First-principles data

When Pd6PtCo7 [P4/mmm] (at 4 GPa) is calculated with MACE-MPA-0 (machine-learned potential), the average volume per atom is 13.2 Å^3/atom.

When hexagonal LaBr3 is calculated with GGA-PBE, the average volume per atom is 32.3 Å^3/atom. As measured, LaBr3 (P63/m) has a volume of 30.98 Å³/atom (diffraction).

When Pb3GeSn2 [Cm] is calculated with r²SCAN, the average volume per atom is 36.2 Å^3/atom.

When HfCoGa5 [P4/mmm] (+0.5% biaxial strain in the (001) plane) is calculated with GGA-PBE, the average volume per atom is 16.4 Å^3/atom.

We ran GGA-PBEsol on V2ZrHfSi2Ge2 [Pmm2] and found that its average volume per atom is 15.9 Å^3/atom.

When Al10CuTa [R-3] is calculated with EAM (force field) (remark: doubtful: it relaxed to a cell whose proportions differ from the given one's by over 8%), the average volume per atom is 16.4 Å^3/atom.

We ran GGA-PBEsol on SiC [P-6m2] and found that its average volume per atom is 10.6 Å^3/atom. Experimentally, SiC (27-layer polytype, R3m) has a volume of 10.34 Å³/atom (diffraction).

When Sn4Ni3 [C2/m] (+0.5% biaxial strain in the (001) plane) is calculated with GGA-PBE, the average volume per atom is 18.5 Å^3/atom. Measurements on unstrained Sn4Ni3 (C2/m) find a volume of 17.86 Å³/atom (diffraction).